Computed values

crystal; space group; system; theory; remark; result; measured
Cs2P3; Fmmm; -; rSCAN; -; "computed widest gap near the Fermi level 0.960 eV; computed gap between filled and empty levels 0.960 eV"; -
ZrTaC2; P4/mmm; (110) surface, 6.8 Å film; MACE-MPA-0 (machine-learned potential); -; surface energy 1.98 J/m2; -
Ba2Bi3; Immm; (010) surface, 11.7 Å film; GGA-PBEsol; -; computed band gap 0.00 eV; bulk Ba2Bi3 (Immm): band gap 0 eV (a metal, no gap)
GaAlO3; No. 8; neutral V_Ga (6-fold site), simulation box of 30 atoms; WC; -; "net spin moment of the cell 3 μB; largest spin moment on one atom 0.481 μB"; -
InGaSeTe; P3m1; sheet, 3 layers; SevenNet-0+D3(BJ) (machine-learned potential); -; cleavage energy 0.46 J/m2; -
D023 ZrAl3; No. 139; (100)-oriented surface, 6.0-Å-thick slab; EAM (force field); -; surface energy 1.03 J/m2; -
α-Fe; -; Mo_Fe, 1/32 substitution; GGA-PBEsol; doubtful; substitution energy 0.06 eV; -
Gd4Lu3ScO12; No. 2; -; GGA-PBE; -; mean distance from Lu to its 6 nearest neighbours 2.222 Å; -
ScNbB2; No. 31; -; r²SCAN; -; density of states within about 0.4 eV of the Fermi level 0.499 states/eV per atom; -
Ti6VW3Si6; No. 149; -; optB88-vdW; doubtful: the average over energy may be far from the value at the Fermi level itself, and can even change the other way; density of states within about 0.4 eV of the Fermi level 0.706 states/eV per atom; -
As2Se3; -; sheet; SCAN; -; ionization potential 5.32 eV; -
Si2CGe; No. 160; (11-20)-oriented surface, 5.0-Å-thick slab; GGA-PBEsol; -; surface energy 0.81 J/m2; -
B2 ScAl; Pm-3m; Ta substituting for Sc, 1 in 16; GGA-PBE; -; density of states within about 0.4 eV of the Fermi level 0.553 states/eV per atom; -
zinc-blende GaSb; F-43m; -; GGA-PBE; -; "lattice constant a 6.213 Å; density 5.304 g/cm³; mean distance to the nearest neighbour 2.690 Å; mean distance from Ga to its 4 nearest neighbours 2.690 Å"; a = 6.095 Å (zincblende, 77 K), density 5.61 g/cm³ (300 K)
Ag5CuSn2; No. 6; -; GGA-PBEsol; -; formation energy -0.01 eV/atom; -
Ti4C3N; No. 166; Cl_N, 1/4 substitution; GGA-PBEsol; -; density of states within about 0.4 eV of the Fermi level 0.274 states/eV per atom; -
CuAlI4; No. 12; two-dimensional crystal, 3-layer stack; PBE+D3(BJ); -; electron affinity 4.26 eV; -
GeBiSbSe4; No. 160; two-dimensional crystal, 1 layer thick; r²SCAN+rVV10; doubtful; electron affinity 4.70 eV; -
rocksalt PbSe; -; (110)-oriented surface, 4.4-Å-thick slab; HSE; -; computed smallest direct gap 2.369 eV; bulk PbSe (rocksalt, Fm-3m): smallest direct gap 0.29 eV (300 K, direct)
Li2Sn5; No. 127; (100)-oriented surface, 5.1-Å-thick slab; r²SCAN; doubtful: it includes the strain energy of another functional's geometry; surface energy 0.46 J/m2; -
MgZnInAl3O8; No. 8; -; r²SCAN; -; computed band gap 3.17 eV; -
C15 MgZn2; No. 227; Ti_Mg, 1/8 substitution; r²SCAN; -; "lattice constant a 7.246 Å; mean distance from the doped site to its 16 nearest neighbours 2.983 Å; change in volume per atom -1.129 %"; -
PdNi; R-3m; (10-10) surface, 5.4 Å film; GGA-PBE; -; magnetic moment 0.56 μB/atom; -
ScGa3O6; R-3; -; r²SCAN; doubtful: it includes the strain energy of another functional's geometry; energy of mixing from Ga2O3 and Sc2O3 in the R-3 structure 23.68 meV/atom; -
delta-Pd2Al3; No. 164; (0001)-oriented surface, 5.2-Å-thick slab; EAM (force field); -; surface energy 0.87 J/m2; -
K2Bi3Pb; R-3m; -; r²SCAN; doubtful: the k-mesh, or the interpolation on it, may be too coarse; density of states within about 0.4 eV of the Fermi level 0.339 states/eV per atom; -
GeS2; No. 154; (10-11)-oriented surface, 8.0-Å-thick slab; GGA-PBEsol; -; computed smallest direct gap 0.689 eV; -
InGa3AlP2As3; No. 8; -; GFN1-xTB (tight binding); -; "transverse speed of sound in a polycrystal 2.598 km/s; elastic Debye temperature 302.6 K"; -
CuSbS2; No. 62; -; GGA-PBEsol; -; formation energy -0.29 eV/atom; formation enthalpy -127 kJ/mol (at 298 K, by electromotive force measurements)
Bi3Fe2NiS8; No. 160; -; PET-OMat-S (machine-learned potential); -; bulk modulus 57 GPa; -
Ru2Co3Si5; No. 123; Ga_Co (14-fold site), 1/12 substitution; GGA-PBEsol; -; density of states within about 0.4 eV of the Fermi level 0.466 states/eV per atom; -
ScNbSi4; I4/mmm; Mo substituting for Nb, 1 in 4; GGA-PBEsol; -; substitution energy 0.91 eV; -